Simulation summary

VZr<sub>2</sub>C<sub>3</sub> (I4/mmm), cell parameters taken from Zr<sub>2</sub>TiC<sub>3</sub> by HSE06 => computed energy band gap 0.00 eV
SnAl<sub>2</sub>ZnN<sub>4</sub> (I-4) by HSE06 => mean atomic volume 11.8 Å^3/atom
Ga<sub>5</sub>N<sub>3</sub>O<sub>3</sub> (Pmm2) by r²SCAN => formation energy per atom -1.22 eV atom⁻¹
Hf2TaNbS4Se4 (C2/m) by rVV10 => mean atomic volume 22.7 Å^3/atom
Al<sub>3</sub>AgFeMn (I4/mmm) by PBEsol => ΔH<sub>mix</sub> relative to Fe<sub>2</sub>AgAl<sub>3</sub> (P4/mmm) and Mn<sub>2</sub>AgAl<sub>3</sub> (P4/mmm) 17.42 meV per atom, Hill-averaged Poisson ratio 0.331, longitudinal sound speed in the polycrystalline material 5.821 km/s, shear sound speed (polycrystalline) 2.927 km/s, Debye temperature from elastic constants 412.9 K
SrPd2In (P63/mmc), +1% uniaxial strain along [11-20] by r²SCAN => unit-cell parameter a 4.611 Å, lattice parameter c 10.26 Å, mass density 7.242 g/cm3, mean nearest-neighbor separation 2.805 Å, minimum distance from Sr to its nearest neighbors 3.094 Å, longest Sr–X distance (X = first-shell neighbor) 3.714 Å
AlMg<sub>3</sub>B<sub>8</sub> (P6/mmm) by MS-B86bl => D(E) averaged from about 0.4 eV below to about 0.4 eV above E<sub>F</sub> 0.184 states/eV per atom
Co<sub>3</sub>Si (P6<sub>3</sub>/mmc), -2.4% uniaxial strain parallel to [0001] by PBEsol => frequency of the lowest Γ-point optical mode (negative values denote imaginary frequencies) 38.20 cm^-1
InPd<sub>5</sub> (P-62m) by r²SCAN => mean atomic volume 15.6 Å^3/atom
InNbCu4 (F-43m) by optB88-vdW (remark: doubtful: a missing or small moment may come from starting with too little spin, or none) => D(E) averaged from about 0.2 eV below to about 0.2 eV above E<sub>F</sub> 1.231 states/eV per atom, maximum local spin moment 0.001 μB
ZnSiAs<sub>2</sub> (R3m), at 1.5 GPa by HSE06 => mean atomic volume 21.5 Å^3/atom
SrNa2SiS3Se (Cm) by HSE06 => average electron effective mass 0.28 m_0
RbClF<sub>2</sub> (C2/m) by PET-MAD-S 1.6+D3(BJ) (machine-learned potential) (remark: without LO-TO splitting) => ω<sub>max</sub>(Γ) 460 cm^-1
GeSnS3Te (P3m1), -1.5% biaxial strain in the (0001) plane by rev-vdW-DF2 (remark: doubtful) => strain energy 1.694 meV per atom
wurtzite SiGe, strained +1.2% in shear between [11-20] and [0001] by GFN1-xTB (tight binding) => frequency of the lowest Γ-point optical mode (negative values denote imaginary frequencies) 62.38 cm^-1
NaK<sub>2</sub>H<sub>2</sub>F (Cm) by HSE06 (remark: doubtful: it includes the strain energy of another functional's geometry) => ΔH<sub>mix</sub> relative to K<sub>3</sub>H<sub>2</sub>F (P-3m1) and Na<sub>3</sub>H<sub>2</sub>F (P-3m1) 37.08 meV per atom
CaF2-type Ga<sub>2</sub>Pt, +2% axial strain along [001] at fixed cross-section by r²SCAN => frequency of the lowest Γ-point optical mode (negative values denote imaginary frequencies) 155.3 cm^-1, phonon-limited basal-plane resistivity at room temperature 11.65 uOhm cm, ρ<sub>c</sub> (phonon-limited, 300 K) 10.91 uOhm cm, electron-phonon coupling constant λ 0.703, electron MFP at room temperature 7.737 nm; vs observed: unstrained Ga2Pt (Fm-3m): resistivity = 19.05 μΩ cm (single crystal, 293 K, four-probe)
Al<sub>4</sub>Ga<sub>2</sub>P<sub>3</sub>N<sub>3</sub> (P3m1) by PBEsol => Hill shear modulus 59.56 GPa, VRH Young's modulus 152.9 GPa, single-crystal elastic constant C11 199.0 GPa, single-crystal elastic constant C12 71.70 GPa, single-crystal elastic constant C13 71.20 GPa, single-crystal elastic constant C33 238.6 GPa
B<sub>5</sub>N<sub>3</sub>PAs (Imm2), strained +0.75% in shear between [001] and [100] by PBEsol => frequency of the lowest Γ-point optical mode (negative values denote imaginary frequencies) 163.9 cm^-1
pyrochlore Ta<sub>2</sub>Ca<sub>2</sub>O<sub>7</sub>, at 2.5 GPa by GAM => mean atomic volume 13.1 Å^3/atom; vs observed: Ta2Ca2O7 (Fd-3m) at ambient pressure: volume = 12.67 Å³/atom (diffraction)
AlLiO<sub>2</sub> (P3m1) by PBEsol => formation energy per atom -2.79 eV atom⁻¹; vs observed: AlLiO2 (γ, P41212): formation enthalpy = -1188.7 kJ/mol (298.15 K, solution calorimetry)
SnAuNi<sub>2</sub> (I4/mmm) by PBEsol => D(E) averaged from about 0.4 eV below to about 0.4 eV above E<sub>F</sub> 0.570 states/eV per atom, Hill shear modulus 43.35 GPa, VRH Young's modulus 120.0 GPa, single-crystal elastic constant C11 193.1 GPa, single-crystal elastic constant C12 165.3 GPa, single-crystal elastic constant C13 157.3 GPa
ScCdGa (P-6m2), on the lattice of ScAgGa by PBEsol => D(E) averaged from about 0.2 eV below to about 0.2 eV above E<sub>F</sub> 0.639 states/eV per atom, average Fermi velocity 4.695 10⁵ m/s, Drude plasma energy ħω_p averaged over directions 4.821 eV, in-plane Drude plasma frequency 4.412 eV, c-axis Drude plasma frequency 5.550 eV, ρ<sub>0λ</sub> averaged over transport directions 11.25 10⁻¹⁶ Ω m²
MoPt (Pmma), -2.4% biaxial strain in the (010) plane, other dimensions held by PBEsol => frequency of the lowest Γ-point optical mode (negative values denote imaginary frequencies) 103.7 cm^-1